| crystal | symmetry | system | functional | remark | result | measured |
|---|---|---|---|---|---|---|
| CdNi2O4 | Fd-3m | spins alternating (001) planes | WC | - | DOS near EF (about ±0.4 eV) 0.505 states/eV per atom; degree of spin polarisation around EF 16.68 %; max. atomic spin moment ms 1.043 μB | - |
| monoclinic Ga6AsSb5 | Cm | - | PET-MAD-S 1.6 (machine-learned potential) | - | atomic volume 27.8 Å3/atom | - |
| Li3Hf2Ir3B | R3m | - | TPSS | - | DOS near EF (about ±0.2 eV) 0.644 states/eV per atom | - |
| hcp Ag | P63/mmc | +1.5% biaxial strain in the (11-20) plane | DFT-PBEsol | - | atomic volume 16.9 Å3/atom | unstrained Ag (P63/mmc): volume 17.81 Å³/atom (diffraction) |
| orthorhombic GaCuSeTe | I212121 | +1% biaxial strain in the (001) plane | PET-MAD-S 1.6 (machine-learned potential) | - | lowest ω_opt(Γ) (< 0 if imaginary) 57.03 cm-1 | - |
| tetragonal Au2Mn | I4/mmm | +3% biaxial strain in the (001) plane | AM05 | - | atomic volume 16.4 Å3/atom | - |
| hcp cadmium | - | - | DFT-PBEsol | - | unit-cell edge length a 2.926 Å; c lattice constant 5.628 Å; mass density 8.945 g/cm³; average nearest-neighbour interatomic distance 2.926 Å; min. Cd–1NN distance 2.926 Å; longest Cd bond length in the first coordination shell 3.282 Å | a = 2.979, c = 5.619 Å (hcp), density 8.65 g/cm³ (hexagonal, 298 K) |
| Fe2CuNi5 | Pmmm | +1% biaxial strain in the (001) plane, other dimensions held | MACE-MPA-0 (machine-learned potential) | - | energy relative to the unstrained structure 2.974 meV atom⁻¹; half-trace of the in-plane stress tensor (compression negative) 4.098 GPa | - |
| orthorhombic lead scandium niobate (Pb2ScNbO6) | Pmm2 | on the lattice of Ca2ScNbO6 | DFT-PBEsol | - | calculated E_gap 2.27 eV | unstrained Pb2ScNbO6 (alloy, Pm-3m): band gap 3.2 eV (optical absorption edge) |
| trigonal Ni2Pd | P-3m1 | - | DFT-PBEsol | - | bulk modulus B0 212 GPa | - |
| orthorhombic NaH2N | - | +4.5% uniaxial strain along [001] | PBEsol+D3(BJ) | doubtful: it relaxed to a cell whose proportions differ from the given one's by over 8% | atomic volume 10.3 Å3/atom | unstrained NaH2N (Fddd): volume 11.79 Å³/atom (diffraction) |
| Li2La2Sn3Se10 | I4/mmm | at 4 GPa | DFT-PBE | doubtful | DOS near EF (about ±0.4 eV) 0.175 states/eV per atom | - |
| La2PtSi6 | Amm2 | -0.8% biaxial strain in the (001) plane | PET-OMat-S (machine-learned potential) | - | energy relative to the unstrained structure 1.328 meV atom⁻¹; half-trace of the in-plane stress tensor (compression negative) -1.300 GPa | - |
| trigonal Zn3MgO4 | P3m1 | -1.2% biaxial strain in the (11-20) plane | rigid-ion Morse (force field) | - | energy relative to the unstrained structure 1.415 meV atom⁻¹; half-trace of the in-plane stress tensor (compression negative) -1.542 GPa | - |
| rhombohedral AlScN2 | R-3m | at 12 GPa | DFT-PBEsol | - | calculated lowest direct bandgap 2.468 eV | - |
| monoclinic Al2Ga2N3Sb | Pm | - | PET-OMat-S (machine-learned potential) | - | bulk modulus B0 97 GPa | - |